DFT results

- Ta₂W₃N₅ in #8, +1.5% biaxial strain in the (010) plane: DFT-r2SCAN density of states within about 0.2 eV of the Fermi level 0.430 states/eV per atom, energy relative to the unstrained cell 11.44 meV/atom, mean in-plane stress, positive in tension 11.66 GPa
- NbWAsP₃ in #8, +2.4% biaxial strain in the (001) plane: rev-vdW-DF2 density of states within about 0.2 eV of the Fermi level 0.463 states/eV per atom, energy relative to the unstrained cell 14.21 meV/atom, mean in-plane stress, positive in tension 5.352 GPa
- VS₂ in #164: DFT-PBEsol density of states within about 0.2 eV of the Fermi level 0.677 states/eV per atom, mean Fermi velocity 3.470 10⁵ m/s
- CuGaTe₂, sheet: DFT-r2SCAN density of states within about 0.2 eV of the Fermi level 0.583 states/eV per atom
- FeB-type YNi, -0.8% biaxial strain in the (001) plane: DFT-PBEsol density of states within about 0.2 eV of the Fermi level 0.747 states/eV per atom, energy relative to the unstrained cell 0.942 meV/atom, mean in-plane stress, positive in tension -0.867 GPa
- SnGe in Imm2, +3.6% uniaxial strain along [010]: DFT-r2SCAN density of states within about 0.2 eV of the Fermi level 0.066 states/eV per atom, energy relative to the unstrained cell 9.140 meV/atom, uniaxial stress, positive in tension 2.834 GPa
- Ti₂CS₂ in #139: DFT-r2SCAN density of states within about 0.2 eV of the Fermi level 0.238 states/eV per atom
- fcc Ni: DFT-PBEsol density of states within about 0.2 eV of the Fermi level 1.631 states/eV per atom, mean Fermi velocity 2.927 10⁵ m/s, spin polarisation near the Fermi level -79.40 %, largest spin moment on one atom 0.674 μB; vs experimental value: ordered moment 0.62 μB (for Ni, neutron scattering)
- PtRu₃ in #166, on the lattice of PtNi3: DFT-PBEsol density of states within about 0.2 eV of the Fermi level 0.839 states/eV per atom, mean Fermi velocity 6.172 10⁵ m/s
- SrHfPt2 in Amm2: DFT-PBE density of states within about 0.2 eV of the Fermi level 0.506 states/eV per atom, mean Fermi velocity 4.622 10⁵ m/s
- CoNi3SiGe3 in Pm: WC density of states within about 0.2 eV of the Fermi level 0.301 states/eV per atom
- WTiSi2 in Pmm2, -1% biaxial strain in the (001) plane: DFT-PBEsol density of states within about 0.2 eV of the Fermi level 0.418 states/eV per atom, mean Fermi velocity 5.787 10⁵ m/s, energy relative to the unstrained cell 3.424 meV/atom, mean in-plane stress, positive in tension -3.333 GPa